Q: What does r²SCAN give for chalcopyrite MgSnP2 (uniaxially strained by +3.6% along [110])?
A: The mean lateral strain ε_lat is -1.122 %.

Q: What does SevenNet-l3i5 (machine-learned potential) give for MoP2 (molybdenum diphosphide) [No. 12] (under an applied pressure of 3 GPa)?
A: The lowest zone-centre optic mode frequency (negative when imaginary) is 108.4 cm-1.

Q: What does GGA-PBEsol give for ScNb2Mo [No. 71]?
A: The K_0 is 142 GPa.

Task: estimate the HSE result for ZrZnAl2 [No. 123] (with the lattice vectors of ZrAuAl2).
Answer: calculated bandgap energy 0.0 eV

Task: estimate the r²SCAN result for Sc4BSe3 [No. 65].
Answer: room-temperature resistivity 26 μΩ cm

Q: What does r²SCAN give for LaPbS2Cl [No. 11]?
A: The maximum phonon frequency at Γ (simulation cell) is 279.7 cm-1.

Q: What does LAK give for As3BN4 [No. 215]?
A: The average volume per atom is 12 Å³/atom.

Task: estimate the r²SCAN result for Hf2B3C [No. 44] (with the lattice vectors of Y2B3C).
Answer: mean density of states in a window of roughly ±0.2 eV centred on E_F 0.341 states/eV per atom

Experimentally, unstrained ZnGa2GeN4 (alloy, P63mc) has a band gap of 3.02 eV.
Q: What does mBJ give for ZnGa2GeN4 [No. 25] (with the lattice vectors of ZnGa2SnN4)?
A: The calculated smallest valence-to-conduction band gap at the same k-point is 1.149 eV.

Q: What does GGA-PBEsol give for CaRu2S4O2 [No. 5]?
A: The cell length a is 5.977 Å, the b-axis lattice constant is 10.01 Å, the lattice parameter c is 4.892 Å, the ρ is 4.578 g cm⁻³, the average nearest-neighbor distance ⟨d_NN⟩ is 2.148 Å and the β (conventional cell) is 93.84 °.

Q: What does PET-OMAD-S (machine-learned potential) give for AuInSn [P42/mmc]?
A: The isotropic shear modulus μ (Hill approximation) is 7.71 GPa, the Hill-averaged Young's modulus is 22.26 GPa, the energy per atom referenced to the F-43m structure is 0.21 meV/atom, the VRH Poisson's ratio is 0.444, the aggregate compressional wave velocity V_P is 2.778 km s⁻¹ and the transverse sound velocity v_t of the polycrystalline aggregate is 0.881 km s⁻¹.

Q: What does MACE-MPA-0 (machine-learned potential) give for Na2AuPO4 [I-42m]?
A: The lowest zone-centre optic mode frequency (negative when imaginary) is -75.30 cm-1.

Q: What does SevenNet-0 (machine-learned potential) give for NbVN2 [Pmc21]?
A: The average volume per atom is 10 Å³/atom.

Task: estimate the GGA-PBEsol result for BSi2As [I-42d].
Answer: lowest zone-centre optic mode frequency (negative when imaginary) 142.9 cm-1

Task: estimate the HISS result for Mg2KInS4 [No. 121] (with the lattice vectors of Mg2AgInS4).
Answer: calculated bandgap energy 4.3 eV

Q: What does r²SCAN give for ScAuO2 [No. 166]?
A: The hole effective mass (harmonic mean over directions) is 0.414 mₑ, the isotropic shear modulus μ (Hill approximation) is 43.70 GPa, the Hill-averaged Young's modulus is 119.5 GPa, the single-crystal elastic constant C11 is 214.2 GPa and the single-crystal elastic constant C12 is 75.37 GPa.